Simulation summary

B-type scandium sesquioxide, -0.75% axial strain in the [001] direction; PET-OMAD-S (machine-learned potential); atomic volume: 11 Å^3/atom; vs observed: unstrained Sc2O3 (Ia-3): volume 11.96 Å³/atom (diffraction)
MgY<sub>2</sub>S<sub>3</sub> [P-3m1]; TM; atomic volume: 20 Å^3/atom
erbium vanadate [I4<sub>1</sub>/a]; r2SCAN; atomic volume: 12 Å^3/atom; vs observed: ErVO4 (I41/amd): volume 13.17 Å³/atom (diffraction)
ordered Ga<sub>0.75</sub>Al<sub>0.25</sub>P<sub>0.25</sub>As<sub>0.75</sub> [R3m], under biaxial strain of -1.2% in the (11-20) plane; PET-OMAD-S (machine-learned potential); atomic volume: 22 Å^3/atom
NiAs-type MgSe [P63/mmc]; PBEsol; atomic volume: 20 Å^3/atom
Ca<sub>3</sub>Ta<sub>2</sub>O<sub>8</sub> [R-3m]; r2SCAN; atomic volume: 14 Å^3/atom
CrB-type YCo [Cmcm]; PBEsol; atomic volume: 19 Å^3/atom
PtAu [R-3m]; MACE-MPA-0 (machine-learned potential); atomic volume: 17 Å^3/atom
Mg2Y6Ga3Si [I4mm]; r2SCAN; atomic volume: 24 Å^3/atom
PtCuTe<sub>4</sub> [P2/m]; r2SCAN; atomic volume: 25 Å^3/atom
Zn3Al2S5Se [R3]; r2SCAN; atomic volume: 21 Å^3/atom
CrRh<sub>4</sub>CuGa<sub>2</sub> [P4/mmm], under 10 GPa; PBEsol; atomic volume: 13 Å^3/atom
ordered Mg<sub>0.75</sub>Zn<sub>0.25</sub>O [Pm-3m], under biaxial strain of -1% in the (001) plane; N12; atomic volume: 9 Å^3/atom
ordered Na<sub>2</sub>CdSTe<sub>0.5</sub>Se<sub>0.5</sub> [Cm]; PBEsol; atomic volume: 25 Å^3/atom
Li<sub>2</sub>Ba<sub>2</sub>ZrS<sub>5</sub> [C2/m], under biaxial strain of +1% in the (001) plane; r2SCAN; atomic volume: 24 Å^3/atom
Ag2SnSeSTe [Cc]; SevenNet-0+D3(BJ) (machine-learned potential); atomic volume: 28 Å^3/atom